Simulation summary

compound	symmetry	case	lab value	functional	remark	result
RbLiGa2S4	I-4	+2% biaxial strain in the (100) plane	-	PBEsol	-	lowest optical-branch frequency at the BZ center (negative for an imaginary mode) 50.32 cm⁻¹
RbKNaAs	P63mc	-	-	PET-OMAD-S (machine-learned potential)	-	GH 10.09 GPa; modulus of elasticity (Hill average) 24.77 GPa; elastic constant C11 33.37 GPa; elastic constant C12 12.87 GPa; elastic constant C13 5.46 GPa; elastic constant C33 25.27 GPa
GeO2	C2/m	-	GeO2 (rutile, P42/mnm): band gap 4.68 eV	LDA	-	calculated direct gap Eg,dir 2.391 eV
CuIn	P63/mmc	-3% uniaxial strain along [1-100]	-	LDA	-	volume 17.7 Å³ per atom
SrMgO2	P4/nmm	-	-	r²SCAN	-	static dielectric constant κ 18.7
NaTl4Br3I2	C2/m	-	-	PBEsol	-	harmonic mean of the directional hole effective masses 0.896 m_e; GH 6.45 GPa; modulus of elasticity (Hill average) 17.05 GPa; Hill-averaged Poisson ratio 0.321; isotropic aggregate VP 1.998 km s⁻¹
TaAg2Cu3	P4mm	at 16 GPa	-	r²SCAN	-	electronic DOS in a window of about ±0.2 eV centered on the Fermi energy 0.465 states/eV per atom
Hg3Zn3Se3STe2	Cm	-	-	PET-OMat-S (machine-learned potential)	-	GH 17.90 GPa; modulus of elasticity (Hill average) 47.33 GPa; ω_max(Γ) of the simulation cell 266.5 cm⁻¹; energy of mixing ΔE_mix (reference states: Hg3Zn3Se4Te2 and Hg3Zn3S4Te2, both in space group Cm) -3.352 meV/atom; Hill-averaged Poisson ratio 0.322; isotropic aggregate VP 3.257 km s⁻¹
ZnHgWO4	Cc	-	-	r²SCAN+rVV10	-	harmonic mean of the directional hole effective masses 0.719 m_e; energy of mixing ΔE_mix (reference states: Zn2WO4 and Hg2WO4, both in space group C2/c) -102.5 meV/atom
MgZn3Hg2S5Se	Cm	-	-	HSE06	-	heat of formation -0.80 eV atom⁻¹
sinoite (Si2N2O)	-	-	-	PBEsol	-	lowest optical-branch frequency at the BZ center (negative for an imaginary mode) 175.2 cm⁻¹; orientation-averaged phonon thermal conductivity at 300 K 76.96 W m⁻¹ K⁻¹; isotopically pure lattice thermal conductivity κ_pure at 300 K, averaged over x, y and z 78.12 W m⁻¹ K⁻¹
Ta3NbMo2	P4/mmm	-	-	MS-B86bl	-	heat of formation -0.13 eV atom⁻¹
HfH2SeS	C2/m	-	-	rVV10	doubtful: the cell may not be fully relaxed	ω_max(Γ) of the simulation cell 4260 cm⁻¹
Co2C	Pnnm	-	volume 9.38 Å³/atom (diffraction)	PBEsol	-	volume 8.8 Å³ per atom
Li2MgGeSe3S	P1	-	-	HSE06	-	heat of formation -1.06 eV atom⁻¹
LaRuNiP2	I-4m2	-	-	LDA	-	volume 16.2 Å³ per atom
Al2B3N5	I-4m2	at 10 GPa	-	PBEsol	-	lowest optical-branch frequency at the BZ center (negative for an imaginary mode) 200.8 cm⁻¹
Ba2Sc2O5	P4/mmm	-	-	B3LYP	-	volume 16.1 Å³ per atom
Cd2Fe3Si	R-3m	-	-	LDA	doubtful: it includes the strain energy of another functional's geometry	heat of formation 0.10 eV atom⁻¹
MgY2SiO6	I4/m	-	-	HSE06+BSE	-	RI at 589 nm (incl. excitons) 2.085
RuPdZn2	Fm-3m	-	-	MACE-MPA-0 (machine-learned potential)	-	volume 14.1 Å³ per atom
Na2InGaTe4	I-4	-	-	r²SCAN	-	lowest optical-branch frequency at the BZ center (negative for an imaginary mode) 35.12 cm⁻¹; orientationally averaged electronic relative permittivity εr,∞ 5.836; static refractive index n(0) averaged over directions 2.416
NbAl	Cmmm	-	-	PBEsol	without LO-TO splitting	maximum zone-center phonon frequency (no LO-TO splitting) 320 cm⁻¹
Re3Ga	Fm-3m	on the lattice of Mn3Ga	-	HSE06	-	lowest optical-branch frequency at the BZ center (negative for an imaginary mode) -101.3 cm⁻¹